Compound & Symmetry & System & Functional & Remark & Calculated band gap [eV] & experimental value \\
\hline
trigonal B1 H6 Na1 Rb2 & P3m1 & - & hybrid DFT (HSE06) & - & 4.13 & - \\
AcCuO3 & Pm-3m & - & DFT (r2SCAN) & - & 0.00 & - \\
Ca2YOF5 & P3m1 & - & hybrid DFT (HSE06) & - & 7.32 & - \\
Zn2PN3 & Cmc21 & - & hybrid DFT (HSE06) & - & 4.17 & band gap 3.8 eV (powder, 295 K, diffuse reflectance) \\
monoclinic O6 Pd1 Sr2 Ti1 & C2/m & - & hybrid DFT (HSE06) & - & 2.34 & - \\
GaTeCl & Pnnm & start: r²SCAN & GW (G0W0@r2SCAN) & - & 3.54 & - \\
Li2Al2SiS6 & Fdd2 & - & DFT (r2SCAN) & - & 3.96 & - \\
tetragonal Ba1 Mn1 P2 Zn1 & I-4m2 & - & r2SCANh & - & 0.87 & - \\
LiSbS2 & C2/m & - & r2SCAN+rVV10 & - & 1.74 & - \\
monoclinic Al1 Mo1 Nb2 Zr2 & C2/m & - & DFT (r2SCAN) & - & 0.00 & - \\
orthorhombic Lu1 O4 P1 & Cmcm & - & hybrid DFT (HSE06) & - & 7.68 & Lu1 O4 P1 (I41/amd): band gap 8.3 eV \\
orthorhombic Hg1 K2 O4 Ti1 & Amm2 & - & DD-r2SCANH with spin-orbit coupling & - & 3.04 & - \\
orthorhombic Cu2 Ge1 Se4 Sr1 & Ama2 & - & hybrid DFT (HSE06) & - & 1.70 & - \\
orthorhombic P1 Rh1 Si1 & Pmn2$_1$ & - & DFT (r2SCAN) & - & 0.00 & - \\
monoclinic Cl1 F6 H2 K1 & C2/m & - & hybrid DFT (HSE06) & - & 5.92 & - \\
monoclinic B3 C2 Ca1 N1 & C2 & - & hybrid DFT (HSE06) & - & 1.02 & - \\
orthorhombic B4 Ta1 Ti2 & Pmm2 & - & DFT (r2SCAN) & - & 0.00 & - \\
cubic perovskite BaSnO$_3$ & - & - & hybrid DFT (HSE06) & - & 2.61 & band gap 3.17 eV (cubic perovskite, single crystal, 5 K, optical absorption) \\
Pd2Al & Pnma & - & DFT (r2SCAN) & - & 0.00 & - \\
orthorhombic H1 K3 Mo1 O1 S4 & Pmn2$_1$ & - & hybrid DFT (HSE06) & - & 2.79 & - \\
tetragonal Ba1 Bi2 Mg1 & I4/mmm & - & DFT (r2SCAN) & - & 0.00 & - \\
La2MgTiO6 & P21/c & - & hybrid DFT (HSE06) & - & 4.94 & - \\
BaNiO3-type BaTiS$_3$ & - & - & DFT (r2SCAN) & - & 0.00 & band gap 0.27 eV (lowest infrared absorption edge) \\
Cu2ZrSeS2 & Pmma & - & hybrid DFT (HSE06) & - & 0.79 & - \\
monoclinic Se5 Te1 & P2 & start: r²SCAN & GW (G0W0@r2SCAN) & - & 0.82 & - \\
orthorhombic As1 In3 Se3 & Pmm2 & - & DFT (r2SCAN) & - & 0.54 & - \\
orthorhombic Cs1 O6 Ta1 W1 & Ima2 & - & DD-r2SCANH with spin-orbit coupling & - & 5.22 & Cs1 O6 Ta1 W1 (alloy, Fd-3m): band gap 3.5 eV (diffuse reflectance) \\
BaSe2 & C2/c & - & hybrid DFT (HSE06) & - & 1.64 & - \\
tetragonal Ag1 Rh1 Y2 & P4/mmm & - & DFT (r2SCAN) & - & 0.00 & - \\
scheelite-type ErTaO$_4$ & - & - & hybrid DFT (HSE06) & 4f levels left out & 6.24 & - \\
orthorhombic O4 Sn1 Sr2 & Cmce & - & DFT (r2SCAN) & - & 3.67 & optical gap 4.6 eV (roughly, at an unstated temperature, by optical absorption) \\
hexagonal K1 Nb1 S2 & P6$_3$/mmc & - & G0W0 with spin-orbit coupling & - & 1.37 & - \\